Formula, Symmetry, Case, Functional, Result, expt.
trigonal ordered K0.5Li0.5NbSe2, #164, +2% uniaxial strain along [11-20], HSE06@PBE, computed E_gap 1.00 eV, -
orthorhombic ordered In0.2Ga0.8As, #44, -1% biaxial strain in the (001) plane, PBE, volume 24.6 Å3/atom, -
orthorhombic barium monosilicide (BaSi), #63, -, r2SCAN, volume 31.9 Å3/atom, volume = 30.97 Å³/atom (diffraction)
CuAu-type In0.5Ga0.5P, -, +0.75% uniaxial strain along [110], GFN1-xTB (tight binding), energy difference ΔE with respect to the unstrained lattice 0.254 meV atom⁻¹; axial stress under uniaxial loading (tensile positive) 0.456 GPa, -